First-principles data

[r2SCAN] AgHg2GaTe4 (I-42m), +2.4% biaxial strain in the (001) plane: frequency of the lowest Γ-point optical mode (negative values denote imaginary frequencies) = 23.13 cm⁻¹
[LDA] ordered Ga0.8Al0.2P0.2As0.8 (R3m, No. 160), -0.75% biaxial strain in the (0001) plane: calculated band gap = 0.60 eV
[PBEsol] Y2S2Te (P-3m1): frequency of the lowest Γ-point optical mode (negative values denote imaginary frequencies) = 89.72 cm⁻¹, average electronic part of the relative permittivity = 8.267, static refractive index n(0) averaged over directions = 2.875
[vdW-DF2] stannite-type ZnAg2GeS4: enthalpy of formation = -0.48 eV atom⁻¹ [observed: ZnAg2GeS4 (phase not stated): formation enthalpy = -449.2 kJ/mol (298.15 K, from equilibrium with GeS, GeS2 and ZnS, extrapolated from about 500 K, EMF of galvanic cells)]
[PBEsol] Nb3TiCN3 (Pm-3m, No. 221): frequency of the lowest Γ-point optical mode (negative values denote imaginary frequencies) = 158.0 cm⁻¹
[LDA] KClF2 (R-3m, No. 166): average electronic part of the relative permittivity = 2.112, static refractive index n(0) averaged over directions = 1.453, birefringence Δn (ne − no) = 0.264
[TASK] ordered Na0.5Li1.5Te (P-4m2, No. 115): hole conductivity effective mass (directional harmonic mean) = 0.697 m_0
[HSE06] Li2CuNi5 (I4/mmm): density of electronic states g(E) within roughly 0.4 eV on either side of the Fermi level = 0.177 states/eV per atom, spin polarisation near the Fermi level = 29.49 %, highest spin moment of any atom = 0.918 μ_B
[vdW-DF3-opt1] Mo2Si3C5 (R3m, No. 160), -0.5% uniaxial strain along [0001]: cell volume per atom = 11.3 Å³/atom
[PBEsol] ordered Cd0.2Hg0.8Te (I-4, No. 82): frequency of the lowest Γ-point optical mode (negative values denote imaginary frequencies) = 25.17 cm⁻¹, isotropic average of the lattice thermal conductivity tensor at room temperature = 1.305 W/(m K), phonon thermal conductivity κph in the plane normal to c at room temperature = 1.304 W/(m K), c-axis lattice thermal conductivity at room temperature = 1.307 W/(m K), directionally averaged lattice thermal conductivity at room temperature without isotope scattering = 1.308 W/(m K)
[SevenNet-0 (machine-learned potential)] LaYNb2O8 (I-4) (remark: doubtful: the cell and its end members may not have kept one structure): ΔE_mix vs. I41/a YNbO4 and I41/a LaNbO4 = 10.95 meV atom⁻¹
[PBEsol] MgCN2 (R-3m, No. 166): calculated band gap = 3.65 eV
[HSE06] InIr3 (Pm-3m, No. 221) (remark: without LO-TO splitting): ω_max(Γ) = 206 cm⁻¹
[PET-OMAD-S (machine-learned potential)] RuTa2CN2 (Pm, No. 6): frequency of the lowest Γ-point optical mode (negative values denote imaginary frequencies) = -96.87 cm⁻¹
[r²SCAN+rVV10] Pt3V (Pm-3m, No. 221), -3% uniaxial strain along [001]: cell volume per atom = 14.6 Å³/atom [observed: unstrained Pt3V (Pm-3m): volume = 14.49 Å³/atom (diffraction)]
[r²SCAN+rVV10] Sn2Pb2S2TeSe (Pm): cell volume per atom = 28.5 Å³/atom
[optB88-vdW] Li2MgZnN2 (R3m): calculated band gap = 1.31 eV
[HSE06] ordered Mg0.25Cd0.5Hg0.25Te (Pm, No. 6), at 2 GPa (remark: without LO-TO splitting): ω_max(Γ) = 266 cm⁻¹
[PET-OMat-S (machine-learned potential)] PbSnCu4Te6 (Cm, No. 8) (remark: without LO-TO splitting): ω_max(Γ) = 173 cm⁻¹
[PET-OMAD-S (machine-learned potential)] Sr2AsI (R-3m): enthalpy of formation = -1.52 eV atom⁻¹
[SG4] orthorhombic BaSi2 (Pnma, No. 62), +1.6% biaxial strain in the (010) plane, other dimensions held: calculated minimum vertical band gap = 0.787 eV [observed: BaSi2 (Pnma): smallest direct gap = 1.39 eV (film, 500 nm, 295 K, direct absorption edge from photocurrent spectrum)]
[PBEsol] Pb3GeS3Se (Pmmm, No. 47): bulk modulus = 60 GPa
[r2SCAN] AlRh2Mg (P4/mmm, No. 123): intrinsic resistivity at 300 K = 3.0 uOhm cm
[PBEsol] KGeO2H (Cmcm, No. 63) (remark: doubtful): hole conductivity effective mass (directional harmonic mean) = 2.035 m_0